## Ga2SiO5 (Pnnm), under biaxial strain of +0.5% in the (010) plane
HSE06@PBE results
computed band gap: 4.91 eV

## MgS (F-43m), uniaxial strain ε = +1.5% along [111]
HSE06@PBE results
computed band gap: 4.38 eV

## Sn7C (P-43m)
r²SCAN results
computed band gap: 0.00 eV

## ordered Zr0.5Ti0.5Ge (P4/mmm)
r²SCAN results
computed band gap: 0.00 eV

## ordered Ta0.5Nb0.5P (Cm), under biaxial strain of +1.6% in the (010) plane
r²SCAN+rVV10 results
computed band gap: 0.00 eV

## Zn6Se5Te (P3m1)
LDA results
computed band gap: 0.62 eV

## ordered LiGaS0.5Se1.5 (P3m1), constrained to the In2Ga2SSe3 lattice
HSEsol results
computed band gap: 0.57 eV

## 4H-Ge, +3% (0001) biaxial strain, out-of-plane dimension fixed
B3LYP results
computed band gap: 0.00 eV

## ordered In0.5Al0.5N (P3m1)
GW (G0W0@PBE) results
computed band gap: 1.68 eV
experimental value: In0.5Al0.5N (alloy, wurtzite, P63mc): optical gap = 2.56 eV (film, sputtered on sapphire, degenerate n-type 10^20-10^21 cm-3, Burstein-Moss shifted)

## FeAsS (P2_1/c), sheared by +4.5% between the [100] and [010] axes
HSE06 results
remark: doubtful: the step to a band edge, which was taken from another method's bands, may not hold here
computed band gap: 1.52 eV
experimental value: unstrained FeAsS (P21/c): band gap = 0.78 eV

## ordered In0.75Al0.25Sb0.5As0.5 (C2), under biaxial strain of -1.6% in the (100) plane
WC results
computed band gap: 0.15 eV

## ordered In0.5Ga0.5N (P4/mmm), pressure: 5 GPa
PBEsol+D3(BJ) results
computed band gap: 0.00 eV
experimental value: In0.5Ga0.5N (alloy, wurtzite, P63mc): band gap = 1.75 eV (film, 295 K, optical absorption)